Computed values

## tetragonal zircon bismuth vanadium tetraoxide (I41/amd, #141)
Boltzmann equation in r2SCAN results
ratio of coherence conductivity κc to total lattice thermal conductivity κL at 300 K (BTE with the r2SCAN functional): 23.32 %
r2SCAN Boltzmann-transport lattice thermal conductivity anisotropy (highest/lowest direction) at 300 K: 1.61
minimum principal component of κph(300 K) from the BTE at the r²SCAN level: 1.57 W/m·K
mean relative phonon linewidth at 300 K (BTE, r2SCAN): 6.57 %
lattice thermal conductivity (κxx + κyy + κzz)/3 at 300 K (r2SCAN, BTE): 1.89 W/m·K
direction-averaged κL (r2SCAN, 300 K, 20 nm grains): 1.42 W/m·K
lab value: BiVO4 (C2/c): thermal conductivity 1.74 W/(m K) (polycrystal, 96% dense, 295 K, laser flash diffusivity with DSC heat capacity)

## monoclinic Al2Si2O7 (C2/c, #15)
r2SCAN, of the electrons alone, at long wavelengths results
optical anisotropy Δn: 0.014
optical refractive index: 1.646
lab value: Al2Si2O7 (high-pressure phase): refractive index 1.757 (at 589 nm, mean index, synthesised above about 100 kbar, possible OH content)

## InSbTe2 (R-3m)
r2SCAN+rVV10 results
hardening of the highest Raman-active phonon for 1% linear compression: 4.27 cm^-1

## tetragonal In2TeS2 (I41md, #109)
r2SCAN+rVV10 results
bulk modulus B: 20 GPa